{"compound": "In2Ga3As3Sb2", "space_group": "R3m", "method": "r²SCAN+SOC", "ΔE_f [eV per atom]": -0.29}
{"compound": "Pd2AuIn", "space_group": "P4/mmm", "method": "DFT-r2SCAN", "average DOS within approximately ±0.2 eV of the Fermi level [states/eV per atom]": 0.173, "ħω_p (directional average) [eV]": 4.003, "intraband plasma frequency ω_p (E ∥ ab) [eV]": 3.641, "c-axis unscreened plasma energy [eV]": 4.644, "(ρλ)_avg over directions [10⁻¹⁶ Ω m²]": 24.40, "ρλ figure of merit for basal-plane transport [10⁻¹⁶ Ω m²]": 28.27}
{"compound": "dicobalt nitride", "space_group": "Pnnm", "system": "applied [001]–[100] shear of +5.4%", "method": "PBEsol+DMFT", "largest local d moment surviving at long times in the paramagnet [Bohr magnetons]": 0.281, "largest instantaneous d-electron local moment [Bohr magnetons]": 1.543, "quasiparticle mass enhancement factor m*/m_b": 1.615}
{"compound": "NiAg2Zn3", "space_group": "P4/mmm", "method": "PBEsol+DMFT", "largest local d moment surviving at long times in the paramagnet [Bohr magnetons]": 0.073, "largest instantaneous d-electron local moment [Bohr magnetons]": 0.887, "quasiparticle mass enhancement factor m*/m_b": 1.138}
{"compound": "1T-tin diselenide", "system": "+1.5% uniaxial strain parallel to [1-100]", "method": "GW (G0W0 from HSE06)", "calculated band gap [eV]": 1.40, "experiment": "unstrained SnSe2 (P-3m1): band gap 1.0 eV"}
{"compound": "LaNi2Mg", "space_group": "R-3m", "method": "DFT-PBEsol", "B_0 [GPa]": 68}
{"compound": "ScIr3B2", "space_group": "P6/mmm", "method": "DFT-HSE06", "calculated band gap [eV]": 0.00}
{"compound": "MnFe2Co", "space_group": "I4/mmm", "method": "DFT-r2SCAN", "remark": "doubtful: it relaxed to a cell whose proportions differ from the given one's by over 8%", "c33 [GPa]": 254.2, "c44 [GPa]": 72.88, "maximum site-projected spin moment [Bohr magnetons]": 3.466}
{"compound": "Ti6PdPt", "space_group": "Pm-3", "system": "+2.25% (110) biaxial strain, out-of-plane dimension fixed", "method": "DFT-r2SCAN", "remark": "without LO-TO splitting", "highest Γ-point phonon frequency [1/cm]": 283}
{"compound": "Ti4MoRu3", "space_group": "P4/mmm", "method": "SevenNet-l3i5 (machine-learned potential)", "mean atomic volume [Å3/atom]": 15.0}
{"compound": "RhCd", "space_group": "P213", "method": "DFT-HSE06", "average DOS within approximately ±0.2 eV of the Fermi level [states/eV per atom]": 0.650}
{"compound": "TaWCN", "space_group": "Pmm2", "method": "DFT-r2SCAN", "average DOS within approximately ±0.2 eV of the Fermi level [states/eV per atom]": 0.068, "ħω_p (directional average) [eV]": 1.760, "(ρλ)_avg over directions [10⁻¹⁶ Ω m²]": 75.89}
{"compound": "CuGeAsSe", "space_group": "R3m", "method": "vdW-DF-cx", "mean atomic volume [Å3/atom]": 22.4}
{"compound": "Cu3RhAl4", "space_group": "Cmmm", "method": "DFT-r2SCAN", "total EPC strength λ": 0.273, "average distance an electron travels between collisions at room temperature [nm]": 17.89}
{"compound": "Ag2Al2SeS3", "space_group": "C2", "method": "DFT-r2SCAN", "ΔE_f [eV per atom]": -0.88}
{"compound": "In3Ga2As4Sb", "space_group": "R3m", "system": "at a pressure of 3 GPa", "method": "DFT-PBEsol", "lowest optical-branch frequency at the BZ center (negative for an imaginary mode) [1/cm]": 23.09}
{"compound": "Ta2VPt", "space_group": "P4/mmm", "method": "DFT (LDA)", "average DOS within approximately ±0.2 eV of the Fermi level [states/eV per atom]": 0.883, "mean carrier speed at the Fermi energy [10⁵ m/s]": 3.768}
{"compound": "KZnCl3", "space_group": "Cmc21", "method": "DFT (LDA)", "remark": "doubtful: it includes the strain energy of another functional's geometry", "ΔE_f [eV per atom]": -1.60}
{"compound": "Ni2CuAl", "space_group": "P4/mmm", "method": "DFT-HSE06", "mean atomic volume [Å3/atom]": 11.3}
{"compound": "BaRuSb", "space_group": "P4/nmm", "method": "r²SCAN+D3(BJ)", "average DOS within approximately ±0.2 eV of the Fermi level [states/eV per atom]": 0.768}
{"compound": "CsMg4PAs2", "space_group": "P4/mmm", "method": "optPBE-vdW", "calculated band gap [eV]": 1.47}
{"compound": "EuBi2O4I", "space_group": "P4/mmm", "method": "LDA+U", "maximum site-projected spin moment [Bohr magnetons]": 5.951}
{"compound": "B2NP", "space_group": "P3m1", "system": "-1.5% biaxial strain in the (11-20) plane", "method": "DFT-r2SCAN", "mean atomic volume [Å3/atom]": 8.6}
{"compound": "cadmium thioaluminate", "space_group": "P-42m", "method": "N12", "mean atomic volume [Å3/atom]": 21.9, "experiment": "CdAl2S4 (I-4): volume 22.82 Å³/atom (diffraction)"}